{"compound": "scandium aluminum oxide ScAlO3", "space_group": "R3c, #161", "method": "r²SCAN+rVV10", "volume [A^3/atom]": 10, "expt.": "ScAlO3 (Pnma): volume 9.30 Å³/atom (293 K, diffraction)"}
{"compound": "Zn4P6N12S", "space_group": "I-43m, #217", "method": "r2SCAN", "volume [A^3/atom]": 12}
{"compound": "ordered Al2Te1.5S1.5", "space_group": "Cm, #8", "method": "r²SCAN+rVV10", "volume [A^3/atom]": 28}
{"compound": "beryllium aluminum selenide BeAl2Se4", "space_group": "I-4, #82", "method": "r²SCAN+rVV10", "volume [A^3/atom]": 22}
{"compound": "RbY(SeO3)Cl2", "space_group": "P-1", "method": "r2SCAN", "volume [A^3/atom]": 24}
{"compound": "gold rhodium chloride Au3RhCl6", "space_group": "R-3, #148", "method": "r2SCAN", "volume [A^3/atom]": 24}
{"compound": "Mn2Co2NiSb2", "space_group": "P-4m2", "method": "r2SCAN", "volume [A^3/atom]": 15}
{"compound": "NdNiIn intermetallic", "space_group": "P-62m, #189", "method": "r2SCAN", "volume [A^3/atom]": 21}
{"compound": "BaPtZn", "space_group": "Pnma", "method": "r²SCAN+rVV10", "volume [A^3/atom]": 23}
{"compound": "CsN3", "space_group": "P4/mmm", "method": "r²SCAN+rVV10", "volume [A^3/atom]": 22}
{"compound": "ThSn2", "space_group": "Cmcm", "method": "PBE", "volume [A^3/atom]": 29, "expt.": "volume 27.79 Å³/atom (diffraction)"}
{"compound": "actinium palladium germanide AcPdGe3", "space_group": "I4mm, #107", "method": "r2SCAN", "volume [A^3/atom]": 21}